First-principles data

| Compound | Symmetry | Case | Method | Remark | Result | measured |
|---|---|---|---|---|---|---|
| SiSn | P3m1 | -1% biaxial strain in the (0001) plane | PBE | doubtful: the gap is so narrow that the bands may be inverted | directional harmonic mean hole mass ⟨1/m_h*⟩⁻¹ 0.081 m_e | - |
| Cd2HgS3 (cadmium mercury sulfide) | Imm2 | - | Stillinger-Weber (force field) | - | V/N 24.9 A^3/atom | - |
| InGaO3 (indium gallium oxide) | Cm | uniaxially strained by -1.5% along [010] | PBE+D3 | - | V/N 12.4 A^3/atom | unstrained InGaO3 (P63/mmc): volume = 11.42 Å³/atom (diffraction) |
| SmAuGa3 | I-4m2 | - | r²SCAN | - | near-Fermi-level density of states (DOS, window half-width ≈ 0.2 eV) 0.864 states/eV per atom; spin polarization near the Fermi level 64.72 %; maximum spin magnetic moment on a single atom 5.352 Bohr magnetons | - |